First-principles data

DFT (r2SCAN) run on VMoFe2 in P4/mmm finished: lowest Γ-point phonon frequency excluding acoustic modes (imaginary reported as negative) = 143.9 1/cm
DFT (r2SCAN) run on Ba2Ca2SbBiS in I4mm, (100) slab, 10.4 Å slab finished: average nearest-neighbor distance ⟨d_NN⟩ = 3.001 angstrom, extent of the slab's atomic coordinates along the surface normal = 9.247 angstrom, shortest nearest-neighbor distance = 2.637 angstrom
hybrid DFT (HSE06) run on Sb4In2Se3S5Cl2 in P1 finished: computed band-gap energy = 1.6 eV
DFT-LDA run on Sc2ZnAl3 in R-3m finished: electronic density of states near the Fermi level (within about 0.4 eV) = 0.685 states/eV per atom
DFT (PBEsol) run on strontium pyrovanadate (Sr2V2O7) in C2/m, Nb at the vanadium position, substituted fraction x = 1/6 finished: computed largest energy gap near the Fermi level = 3.365 eV, computed energy gap between occupied and unoccupied states = 3.365 eV; vs lab value: undoped Sr2V2O7 (P-1): band gap = 2.97 eV (powder, UV-visible absorption edge)
DFT-LDA run on Rb2NaRhCl6 in P-3m1 (remark: doubtful: it includes the strain energy of another functional's geometry) finished: formation enthalpy = -1.6 eV atom⁻¹
hybrid DFT (HSE06) run on NbWCo6 in Pmm2 finished: net magnetization = 0.9 Bohr magnetons per atom
DFT (PBEsol) run on ZrMnFeP2 in I-4m2, Sc at the Zr position, substituted fraction x = 1/5 finished: electronic density of states near the Fermi level (within about 0.4 eV) = 0.660 states/eV per atom
HSE06+D3 run on scandium iodide (ScI3) in R-3 finished: unit-cell parameter a = 7.244 angstrom, cell length c = 21.18 angstrom, theoretical density = 4.405 g/cm³, average nearest-neighbor distance ⟨d_NN⟩ = 2.882 angstrom, mean interlayer spacing ⟨d⟩ = 7.061 angstrom; vs lab value: a = 7.149, c = 20.401 Å (BiI3 type), density = 4.65 g/cm³
DFT (r2SCAN) run on VW3Cr4 in P4/mmm, Ti at the vanadium position, substituted fraction x = 1/4 finished: unit-cell parameter a = 2.994 angstrom, cell length c = 11.94 angstrom, average of the 8 shortest interatomic distances from the doping site = 2.590 angstrom, relative change in mean atomic volume = 0.608 %
DFT (r2SCAN) run on RbMnSe2 in I-4m2 finished: electronic density of states near the Fermi level (within about 0.4 eV) = 0.462 states/eV per atom, spin polarization P close to the Fermi level = 97.57 %, maximum local spin moment = 4.070 μB
hybrid DFT (HSE06) run on IST (In3SbTe2) in Immm (remark: doubtful: it includes the strain energy of another functional's geometry) finished: formation enthalpy = -0.3 eV atom⁻¹
DFT-LDA run on VCo2Ga3 in P4/mmm finished: electronic density of states near the Fermi level (within about 0.4 eV) = 0.684 states/eV per atom
DFT (PBEsol) run on Li3Ge in Immm (remark: doubtful) finished: volume per atom = 15 Å3/atom
PET-OMat-S (machine-learned potential) run on Sc5Co4Pd in P4/mmm finished: volume per atom = 16 Å3/atom
DFT-LDA run on TaWSSe3 in P-3m1 finished: electronic density of states near the Fermi level (within about 0.4 eV) = 0.349 states/eV per atom